DFT results

| Formula | Symmetry | Case | Method | Remark | Result | experiment |
|---|---|---|---|---|---|---|
| LiCuI2 | P4/mmm, tetragonal | - | HSE06 hybrid DFT | - | computed smallest valence-to-conduction band gap at the same k-point 2.922 eV | - |
| AlN | P6_3/mmc, hexagonal | started as NiAs type | LDA (VWN) | doubtful: it includes the strain energy of another functional's geometry | ΔE relative to the WZ phase 264.8 meV per atom | - |
| MnAs | P6_3/mmc, hexagonal | started as P63/mmc | r2SCAN meta-GGA | doubtful | mean atomic volume 17.4 Å^3/atom | MnAs (Pnma): volume 16.73 Å³/atom (diffraction) |
| Sc2CrFeO6 | R3 | - | rev-vdW-DF2+U | doubtful | electron effective mass m* 2.75 mₑ | - |
| Ca2V2CrO8 | C2/m | - | r2SCAN meta-GGA | - | maximum atom-resolved spin moment 2.820 μ_B | - |
| ordered Hg0.375Zn0.625S | Pm, monoclinic | +2% uniaxial strain along [010] | DFT-LDA | - | electron effective mass m* 0.11 mₑ | - |
| WRe3Se2Te6 | P3m1, trigonal | - | WC | doubtful | maximum atom-resolved spin moment 0.252 μ_B | - |
| Bi3AlN4 | P-43m | - | revPBE | - | N(E) within ~0.2 eV of EF 0.366 states/eV per atom | - |
| cubic SrF2 | Fm-3m | - | PBE+D3 | - | mean atomic volume 16.6 Å^3/atom | volume 15.54 Å³/atom (diffraction) |
| In4P3N | P-43m | - | SevenNet-l3i5 (machine-learned potential) | - | mean atomic volume 23.1 Å^3/atom | - |
| LiYSeTe | P3m1 | - | AM05 | doubtful: it includes the strain energy of another functional's geometry | formation energy per atom -1.46 eV atom⁻¹ | - |
| W4S3Se4Te | P3m1, trigonal | at 1.5 GPa | r²SCAN+D3(BJ) | - | mean atomic volume 19.5 Å^3/atom | - |
| TaNb2P3 | P-3m1, trigonal | - | r2SCAN meta-GGA | - | computed band-gap energy 0.00 eV | - |
| NbWMoS6 | Cm, monoclinic | +1% biaxial strain in the (100) plane | PBE+D3(BJ) | - | cell parameter a 11.88 Å; b 3.243 Å; c 9.563 Å; calculated density 5.894 g/cm^3; average nearest-neighbor distance ⟨dNN⟩ 2.409 Å; shortest center-to-vertex distance in the W coordination polyhedron 2.392 Å | - |
| rock-salt KCl | Fm-3m | - | GGA-PBE | without LO-TO splitting | top zone-centre optical mode 125 cm-1 | highest zone-centre phonon 145.4 cm⁻¹ |
| GeBiSbTe4 | - | freestanding sheet | r2SCAN meta-GGA | doubtful | ionization energy 5.15 eV | - |
| NiGaAs | F-43m, cubic | - | r2SCAN meta-GGA | - | formation energy per atom -0.28 eV atom⁻¹ | - |
| SnSSe | P-3m1, trigonal | -2.4% biaxial strain in the (0001) plane, other dimensions held | PBE0@PBE | - | computed band-gap energy 1.95 eV | SnSSe (alloy, P-3m1): band gap 1.59 eV (nanostructure, diffuse reflectance) |
| HfSn3S8 | R-3m, rhombohedral | - | WC | - | mean atomic volume 23.3 Å^3/atom | - |
| Na3AsSe3 | P2_13, cubic | +2.4% biaxial strain in the (001) plane | GGA-PBEsol | doubtful | electron effective mass m* 1.69 mₑ | - |
| simple cubic Ge | Pm-3m | - | rSCAN | doubtful: the k-mesh, or the interpolation on it, may be too coarse | Voigt–Reuss–Hill shear modulus 31.70 GPa; VRH Young's modulus 83.75 GPa; elastic stiffness coefficient c11 174.5 GPa; elastic stiffness coefficient c12 29.74 GPa | Ge (Fd-3m): shear modulus 52 GPa (300 K, sqrt(C44(C11-C12)/2) from single-crystal constants), Young's modulus 132 GPa |
| Ga3AlN3P | P3m1, trigonal | - | GGA-PBE | - | N(E) within ~0.2 eV of EF 0.051 states/eV per atom | - |
| BaGa2Al2 | Imm2, orthorhombic | - | r²SCAN+D3(BJ) | - | computed band-gap energy 0.00 eV | - |
| Mg5S2Se3 | I-4m2 | - | PET-OMat-S (machine-learned potential) | - | lowest q = 0 optical phonon frequency ν_opt (minus sign if imaginary) 54.95 cm-1 | - |